We ran HSE06@PBE on pyrite-type magnesium ditelluride and found that its calculated Eg (direct) is 1.710 eV.
We ran HSE06@PBE on zinc blende aluminium arsenide (under an applied pressure of 2 GPa) and found that its calculated Eg (direct) is 3.040 eV. In experiments on AlAs (F-43m) at ambient pressure, the smallest direct gap is 3.13 eV.
We ran GW (G0W0@PBE) on cubic boron monoarsenide (space group F-43m) ((001) biaxial strain, ε = +1.5%) and found that its calculated Eg (direct) is 3.839 eV. Experimentally, unstrained BAs (zinc blende, F-43m) has a smallest direct gap of 4.12 eV (300 K, spectroscopic ellipsometry).
When zinc blende ZnSe (space group F-43m) ((001) biaxial strain, ε = +1.6%) is calculated with HSE06@PBE, the calculated Eg (direct) is 2.221 eV. Experimentally, unstrained ZnSe (F-43m) has a band gap of 2.7 eV (bulk).